Calculated properties

Compound	Space group	Case	Theory	Remark	Result	measured
GaSe	-	2D sheet, uniaxial strain of +1.6% parallel to the shortest primitive vector, no Poisson relaxation	HSEsol	-	ionization potential 6.40 eV	-
InPO4	P3121	-	r2SCAN	-	electron effective mass m* 0.49 m_e	-
PtPb4	Ccce	-	revTPSS	-	electronic DOS in a window of about ±0.4 eV centered on the Fermi energy 0.423 states/eV per atom	-
LiPSe2	Cc	+1.6% biaxial strain in the (100) plane	HSE06@PBE	-	theoretical E_g^dir 1.828 eV	-
ZnSiO3	Imm2	-	MACE-MPA-0 (machine-learned potential)	-	bulk modulus B_0 194 GPa	ZnSiO3 (ilmenite): bulk modulus 216 GPa (K' assumed 4, static compression XRD)
WVC	Pmn21	uniaxial strain ε = +0.8% along [100]	MACE-MPA-0 (machine-learned potential)	-	average volume per atom 11.8 Å3/atom	-
hcp Ag	P63/mmc	hcp (A3) input geometry	PBE	-	D_calc 10.04 g/cm^3; mean NN distance 2.916 angstrom; a-axis length 2.916 angstrom; lattice constant c 4.845 angstrom; smallest separation between any silver atom and another atom 2.916 angstrom	a = 2.93, c = 4.79 Å (diffraction); Ag (Fm-3m): density 10.5 g/cm³ (pure)
MnCuSb	I-4m2	-	PET-OMat-S (machine-learned potential)	-	average volume per atom 19.0 Å3/atom	-
MnTe2	P63/mmc	-	rev-vdW-DF2	-	theoretical bandgap 0.00 eV	-
W8Ni3Co	Pm-3m	-	LAK	-	electronic DOS in a window of about ±0.4 eV centered on the Fermi energy 0.873 states/eV per atom; spin polarization ratio near the Fermi energy -14.50 %; maximum spin magnetic moment on a single atom 1.587 μB	-
VSi	Cmmm	-	PBEsol	-	D_calc 5.159 g/cm^3; mean NN distance 2.468 angstrom; a-axis length 3.231 angstrom; unit-cell edge length b 4.221 angstrom; lattice constant c 3.730 angstrom; ⟨d_NN⟩ (V site, 12-fold coordination) 2.647 angstrom	-
CuMgN	F-43m	-	PET-OMat-S (machine-learned potential)	-	min. optical phonon freq. at Γ (imag. as negative) 100.5 cm⁻¹	-
InAl3P4	P-43m	-0.5% biaxial strain parallel to (001)	PBEsol	-	D_calc 3.091 g/cm^3; mean NN distance 2.391 angstrom; smallest first-neighbour distance of aluminum 2.374 angstrom; longest Al bond length in the first coordination shell 2.374 angstrom; strain perpendicular to the (001) plane 0.528 %	-
Ba2CsAsCl2	P-6m2	uniaxial strain ε = +2.25% along [11-20]	MACE-MPA-0 (machine-learned potential)	without LO-TO splitting	highest-frequency Γ mode without LO–TO splitting 152 cm⁻¹	-
Sn2Mn	I4/mcm	-1.5% biaxial strain parallel to (100)	PET-OMat-S (machine-learned potential)	-	average volume per atom 18.9 Å3/atom	unstrained Sn2Mn (I4/mcm): volume 19.94 Å³/atom (157 K, diffraction)
YSc2Ga2N5	Immm	on the lattice of YSc2Al2N5	PBEsol	-	mean NN distance 2.147 angstrom; ⟨d_NN⟩ (Ga site, 6-fold coordination) 2.202 angstrom	-